Formula, Symmetry, System, lab value, Functional, Remark, Result
BaS₃, No. 41, uniaxial strain ε = +2.4% along [010], "BaS3 (P-421m): band gap = 2.51 eV (nanostructure, diffuse reflectance)", LDA, -, calculated electronic band gap 0.82 eV
KAuC₂, No. 131, "+2.4% equibiaxial strain in (001), other strain components zero", "unstrained KAuC2 (P4/mmm): highest zone-centre phonon = 1997 cm⁻¹ (powder, Raman)", PBEsol, without LO-TO splitting, highest phonon wavenumber at q = 0 (without LO–TO splitting) 1922 cm^-1
zinc-blende CdSe, F-43m, +1.5% uniaxial strain along [110], -, r2SCAN, -, lowest zone-center optical phonon frequency (negative if imaginary) 160.0 cm^-1
W₂IrCo, No. 139, -, -, r2SCAN, -, formation energy per atom -0.05 eV per atom
BaRhIrSn₂, No. 119, -, -, r2SCAN, -, volume 24.2 Å³/atom
Al₄GeO₈, No. 12, -, -, DD-RSH-CAM, -, calculated electronic band gap 8.30 eV
WTi₅, No. 12, -, -, PET-OMat-S (machine-learned potential), without LO-TO splitting, highest phonon wavenumber at q = 0 (without LO–TO splitting) 235 cm^-1
Ba₃BeN₂O, No. 123, -, -, PBEsol, -, formation energy per atom -1.27 eV per atom
NaZnSb, No. 186, -, -, PET-OMat-S (machine-learned potential), -, bulk elastic modulus 41 GPa
CaPtCuSi₂, No. 119, -, -, PBEsol, -, formation energy per atom -0.71 eV per atom
ordered Li₂SiSe₀.₅S₂.₅, No. 1, -, -, r2SCAN, doubtful, CBM effective mass 0.50 mₑ
RhSn2, Fm-3m, -1% biaxial strain in the (001) plane, -, HSE06, without LO-TO splitting, highest phonon wavenumber at q = 0 (without LO–TO splitting) 171 cm^-1